With DFT (r2SCAN), we obtain for WNb2 (P-3m1) (+1% biaxial strain in the (0001) plane) a lowest zone-center optical phonon frequency (negative if imaginary) of 141.3 cm⁻¹. Calculations on ZrNi4As2 (P42/mnm) (+2% biaxial strain in the (001) plane) with DFT (r2SCAN) yield a D(E) averaged from about 0.4 eV below to about 0.4 eV above E_F of 0.717 states/eV per atom. With DFT (PBE), we obtain for ScSbO4 (Cmmm) (+3.6% shear strain between [001] and [010]) (remark: without LO-TO splitting) a maximum zone-center phonon frequency (no LO-TO splitting) of 731 cm⁻¹. Calculations on L10 NiFe (P4/mmm) (-0.75% uniaxial strain along [001]) with DFT (PBE) yield an average volume per atom of 11.3 A^3/atom. Experiment gives unstrained NiFe (P4/mmm) a volume of 11.49 Å³/atom (diffraction). With DFT (PBEsol), we obtain for Ti3GeO8 (Cm) a distance from titanium to the closest atom in its first coordination shell of 1.906 Å and a distance from Ti to its farthest first-shell neighbor of 2.022 Å. With GFN1-xTB (tight binding), we obtain for beta-Sn (I41/amd) (-2.4% uniaxial strain along [110]) an average volume per atom of 22.1 A^3/atom. Measurements on unstrained Sn (I41/amd) find a volume of 27.06 Å³/atom (298 K, diffraction). Calculations on NbSeTe (P63mc) with PBE+D3(BJ) yield a C33 of 75.35 GPa, a C44 of 9.02 GPa and a ν_H of 0.285. Calculations on a sheet of SnSiS2Se2 (+1.2% biaxial strain in its plane) with DFT (PBEsol) yield an E_strain of 3.165 meV per atom and an average in-plane stress (tensile positive) of 1.219 N/m.